crystal, symmetry, system, method, remark, result, experiment
Ni3Sb, "P6_3/mmc, no. 194", -, LDA, without LO-TO splitting, highest-frequency Γ mode without LO–TO splitting 276 cm^-1, -
ordered In0.5Ga0.5Sb, "P3m1, no. 156", under +1.5% shear between [11-20] and [1-100], PBEsol, -, strain energy 0.530 meV per atom; σ_shear 0.351 GPa, -
VPtSi, "F-43m, no. 216", same cell size and shape as VCoSi, PBEsol, -, electronic DOS in a window of about ±0.2 eV centered on the Fermi energy 0.836 states/eV per atom; mean magnitude of the group velocity on the Fermi surface 2.525 10⁵ m/s; spin polarisation in the vicinity of the Fermi level 14.49 %; G_VRH 50.68 GPa; polycrystalline Young's modulus (Hill) 146.2 GPa; C11 473.6 GPa, -
Co3Rh, P-6m2, -, r2SCAN, doubtful: it includes the strain energy of another functional's geometry, formation energy per atom 0.04 eV/atom, -
CdZn2O3, Cm, -, CHGNet 0.3.0 (machine-learned potential), -, cell volume per atom 13.9 A^3/atom, -
ordered Zn0.5Hg0.5S0.5Se0.5, "R3m, no. 160", -2% uniaxial deformation along [11-20], MACE-MPA-0 (machine-learned potential), -, cell volume per atom 25.1 A^3/atom, -
LaBiAl2O6, "I-42m, no. 121", "(001) biaxial strain, ε = +1.2%", r2SCAN, -, cell volume per atom 11.0 A^3/atom, -
Ge2Si5C5, "P3m1, no. 156", -, MACE-MPA-0 (machine-learned potential), doubtful: it includes the strain energy of another functional's geometry, formation energy per atom 0.83 eV/atom, -
Al3InP4, Amm2, +0.75% uniaxial strain along [100], PET-OMat-S (machine-learned potential), -, cell volume per atom 22.2 A^3/atom, -
ordered InAl0.5Ga0.5O3, "Cm, no. 8", "(001) biaxial strain, ε = -0.75%", PBEsol, -, conduction-band effective mass 0.25 m₀, -
titanium dioxide, "Fm-3m, no. 225", same cell size and shape as HfO2, PBEsol, -, G_VRH 46.19 GPa; polycrystalline Young's modulus (Hill) 124.4 GPa; C11 417.7 GPa; C12 -6.36 GPa; C44 3.37 GPa, "unstrained TiO2 (rutile, P42/mnm): shear modulus = 108.1 GPa (isotropic polycrystalline average); unstrained TiO2 (tetragonal): Young's modulus = 283 GPa"
Cd5ZnSSe5, Pm, -, mBJ, -, calculated Eg 1.90 eV, -
ordered TlCl0.5I0.5, "Amm2, no. 38", -, PBE, -, calculated direct band gap 1.691 eV, -
Eu3O2S, "P-3m1, no. 164", -, HSEsol, -, net spin moment 3.50 μ_B/atom, -
tetragonal perovskite lead titanate, -, +3% uniaxial deformation along [110], LDA, -, cell volume per atom 12.1 A^3/atom, "unstrained PbTiO3 (P4mm): volume = 12.66 Å³/atom (90 K, diffraction)"
InScAl2Sb4, "Pmm2, no. 25", -, PBEsol, -, calculated Eg 0.66 eV, -